When CuAuSn [I4/mmm] is calculated with r2SCAN, the cell volume per atom is 18.1 A^3/atom.
We ran r2SCAN on ordered In$_{0.5}$Ga$_{0.5}$Bi [I-42d, tetragonal] and found that its cell volume per atom is 35.2 A^3/atom.
We ran PBEsol on Cu$_{2}$CdGeS$_{2}$Se$_{2}$ [Fmm2, orthorhombic] and found that its cell volume per atom is 20.9 A^3/atom.
When CuInSiSe$_{4}$ [I-4, tetragonal] is calculated with PBEsol, the cell volume per atom is 24.4 A^3/atom.
Measurements on LaAlO3 (R-3c) find a volume of 11.05 Å³/atom (diffraction). When rhombohedral LAO is calculated with PET-MAD-S 1.6 (machine-learned potential), the cell volume per atom is 10.8 A^3/atom.
We ran MACE-MPA-0 (machine-learned potential) on TiZrCGe [P-6m2, hexagonal] and found that its cell volume per atom is 14.9 A^3/atom.
When Mg$_{2}$Sn$_{2}$Se$_{3}$Te [Cm, monoclinic] is calculated with PET-OMAD-S (machine-learned potential), the cell volume per atom is 24.6 A^3/atom.
We ran PET-OMat-S (machine-learned potential) on AuZn2AlTe4 [I-42m] and found that its cell volume per atom is 30.2 A^3/atom.
In the lab, Ba2LaRuO6 (P-1) shows a volume of 15.59 Å³/atom (diffraction). When Ba₂LaRuO₆ [R3̄, no. 148] is calculated with PET-OMat-S (machine-learned potential) (remark: not the ground state), the cell volume per atom is 16.0 A^3/atom.
When HgZn2CdTe4 [Pm] is calculated with HSE06, the cell volume per atom is 32.0 A^3/atom.
We ran LDA on LaRu$_{2}$SiAs [I4mm, tetragonal] (at 6 gigapascals) and found that its cell volume per atom is 16.8 A^3/atom.
When ZrS (P4/nmm) is measured, the volume is 19.88 Å³/atom (diffraction). We ran BLYP on zirconium monosulfide [P-62m, hexagonal] and found that its cell volume per atom is 21.1 A^3/atom.
When Ta$_{4}$Cu$_{3}$ [P6/mmm, hexagonal] is calculated with PET-MAD-S 1.6 (machine-learned potential), the cell volume per atom is 15.2 A^3/atom.
We ran LDA on CsKTe [F-43m, cubic] and found that its cell volume per atom is 48.1 A^3/atom.
When Hf$_{2}$ZrTiSi$_{2}$ [Fmm2, orthorhombic] is calculated with optB86b-vdW, the cell volume per atom is 17.9 A^3/atom.
Measurements on TaCr2 (P63/mmc) find a volume of 14.11 Å³/atom (diffraction). When C15 TaCr$_{2}$ is calculated with LAK, the cell volume per atom is 14.1 A^3/atom.
When HfZr2SiO8 [I-42m] is calculated with CAM-B3LYP, the cell volume per atom is 10.7 A^3/atom.
In experiments on Ni3Sn (Pm-3m), the volume is 13.03 Å³/atom (diffraction). When L12 Ni$_{3}$Sn is calculated with WC, the cell volume per atom is 12.5 A^3/atom.
We ran LDA on Ga$_{2}$SeTe$_{2}$ [Imm2, orthorhombic] (at 2 gigapascals) and found that its cell volume per atom is 26.7 A^3/atom.
When ordered MoS$_{1.5}$Te$_{0.5}$ [P3m1, trigonal] is calculated with r²SCAN+rVV10, the cell volume per atom is 19.6 A^3/atom.
When CaVO2H [P4/mmm] is calculated with SevenNet-l3i5 (machine-learned potential) (remark: not the ground state; doubtful: it relaxed to a cell whose proportions differ from the given one's by over 8%), the cell volume per atom is 11.3 A^3/atom.
Experiment gives unstrained GaN (P63mc) a volume of 11.52 Å³/atom (diffraction). When gallium(III) nitride [R3m, rhombohedral] (+0.8% biaxial strain parallel to (0001)) is calculated with PET-MAD-S 1.6 (machine-learned potential), the cell volume per atom is 11.5 A^3/atom.
When ZnInAlSeS3 [P1] is calculated with PET-OMAD-S (machine-learned potential), the cell volume per atom is 22.9 A^3/atom.
Experimentally, TeO2 (P41212) has a volume of 14.66 Å³/atom (diffraction). When tellurium dioxide [Fdd2, orthorhombic] is calculated with PET-OMat-S+D3(BJ) (machine-learned potential) (remark: doubtful: it relaxed to a cell whose proportions differ from the given one's by over 8%), the cell volume per atom is 15.4 A^3/atom.